First-principles data

Compound & Space group & Case & experimental value & Theory & Remark & Result \\
\hline
In6N3PAs2 & P3m1 & P3m1 order with 17% unlike pairs & - & r²SCAN & - & calculated density 5.981 g/cc; average nearest-neighbor distance 2.308 Å; unit cell dimension a 3.886 Å; unit-cell parameter c 38.72 Å \\
B19 TiPt & Pmma & +2% biaxial strain in the (100) plane & - & r²SCAN & - & density of electronic states g(E) within roughly 0.2 eV on either side of the Fermi level 0.924 states/eV per atom; mean Fermi speed 3.169 10⁵ m/s; strain energy 11.88 meV per atom; average in-plane normal stress (+ tensile, − compressive) 5.930 GPa \\
In3GaS4Te2 & Cm & - & - & EV93 & doubtful: the gap is so narrow that the bands may be crossed or inverted & theoretical band-gap energy 0.1 eV \\
Co2PdPt2 & C2/m & - & - & PBEsol & - & density of electronic states g(E) within roughly 0.2 eV on either side of the Fermi level 1.043 states/eV per atom; spin polarisation near the Fermi level -58.90 %; maximum spin magnetic moment on a single atom 1.895 μ_B \\
C2H2N2O & Pnma & - & - & HSE06+D3 & - & volume per atom 11 Å3/atom \\
TaRh & P4/nmm & - & - & vdW-DF3-opt1 & - & volume per atom 16 Å3/atom \\
C6H6N2OS2 & P21 & - & - & SevenNet-0+D3(BJ) (machine-learned potential) & doubtful: it relaxed to a cell whose proportions differ from the given one's by over 8% & lowest zone-center optical phonon frequency (negative if imaginary) 56.68 1/cm \\
C5H5NTe3 & P-1 & (001)-plane biaxial strain: -1.2% & - & rVV10 & doubtful: the cell isn't fully relaxed & theoretical Eg^dir 0.273 eV \\
RbSrSb & P63/mmc & - & - & PBEsol+D3 & - & volume per atom 35 Å3/atom \\
C6H2B2Cl2O4 & P-1 & at 4 GPa & C6H2B2Cl2O4 (P-1): a = 4.411, b = 6.761, c = 7.515 Å (100 K, diffraction, on the paper's own axes) & r²SCAN+D3(BJ) & - & unit cell dimension a 4.073 Å; b-axis length 6.426 Å; unit-cell parameter c 7.021 Å; calculated density 2.249 g/cc; average nearest-neighbor distance 1.343 Å; d_min(B–first shell) 1.376 Å \\
Mn6Co7 & R-3m & at 4 GPa & - & PBEsol & doubtful: the cells may be in different spin or electronic states, so their differences needn't come from the stated change & net magnetization 0.4 μB/atom \\
C10H24N2NiO6 & C2 & at 1 GPa & - & rVV10 & - & net magnetization 0.0 μB/atom \\
Pd2CuAl4 & R-3m & - & - & r²SCAN & - & formation energy per atom -0.6 eV/atom \\
LaSn & Cmcm & +3% shear strain between [100] and [010] & - & r²SCAN & - & average nearest-neighbor distance 3.187 Å; d_min(La–first shell) 3.331 Å; largest La–ligand distance in the first coordination shell 3.641 Å \\
PbCd4S3Se2 & C2/m & - & - & PET-OMAD-S (machine-learned potential) & - & formation energy per atom -0.5 eV/atom \\
V2Ru & P-3m1 & - & - & vdW-DF & doubtful: it includes the strain energy of another functional's geometry & formation energy per atom -0.3 eV/atom \\
Ba2CaNbSe6 & C2/m & - & - & PBEsol & - & formation energy per atom -1.4 eV/atom \\
BaLaFeTaO6 & I-4 & -1.6% strain applied along the [100] axis & - & PBEsol & - & density of electronic states g(E) within roughly 0.2 eV on either side of the Fermi level 0.400 states/eV per atom; spin polarisation near the Fermi level -100 %; maximum spin magnetic moment on a single atom 3.563 μ_B; strain energy 1.866 meV per atom; σ (uniaxial, tension positive) -2.731 GPa \\
BaIrPtO6 & P312 & -0.5% biaxial strain in the (0001) plane & - & HSE06 & - & maximum spin magnetic moment on a single atom 1.468 μ_B; strain energy 0.611 meV per atom; average in-plane normal stress (+ tensile, − compressive) -1.120 GPa \\
Na2TlPO4 & I-42m & - & - & r²SCAN & - & theoretical band-gap energy 4.0 eV \\
ordered La3In0.75Al0.25 & P4/mmm & - & - & HSE06 & - & volume per atom 33 Å3/atom \\
HgSnS & Cmcm & - & - & HSE06 & - & density of electronic states g(E) within roughly 0.2 eV on either side of the Fermi level 0.078 states/eV per atom \\
VMoMnGe & F-43m & - & - & PBEsol+DMFT & not the ground state & theoretical band-gap energy 0.0 eV \\
RbKMnF6 & F-43m & up-up-down-down spin configuration & - & HSE06 & doubtful: the k-mesh, or the interpolation on it, may be too coarse & energy relative to the ferromagnetically initialized state -1.079 meV per Mn atom \\
NaSnCl3 (sodium tin trichloride) & Pm & - & - & r²SCAN & - & hole effective mass (harmonic mean over directions) 1.943 m_e \\
CdH12TeO9 & R3 & at 1.5 GPa & - & HSE06 & - & unit cell dimension a 9.178 Å; unit-cell parameter c 8.816 Å; calculated density 3.068 g/cc; average nearest-neighbor distance 1.163 Å; d_min(Cd–first shell) 2.279 Å; largest Cd–ligand distance in the first coordination shell 2.318 Å \\
Hf4SnBN4 & I4/m & - & - & revTPSS & - & volume per atom 12 Å3/atom \\
FeZn2Ag & P4/mmm & - & - & PBEsol & - & volume per atom 14 Å3/atom \\
FeMnPt3Ni & P4mm & at 6 GPa & - & PBEsol & not the ground state & volume strain εV -3.765 % \\
Mn3Sn & P63/mmc & - & ordered moment = 3 μB (for Mn, by neutron diffraction) & PBEsol+SOC & - & density of electronic states g(E) within roughly 0.2 eV on either side of the Fermi level 1.055 states/eV per atom; maximum spin magnetic moment on a single atom 1.655 μ_B; highest atom-resolved orbital moment mL in absolute value 0.020 μ_B \\
ZrTiMoO6 & Cm & - & - & r²SCAN & - & net magnetization 0.2 μB/atom \\
Al3BNP3 & Cm & (010)-plane biaxial strain: -1% & - & mBEEF & - & median photon energy of the optical transitions 5.585 eV \\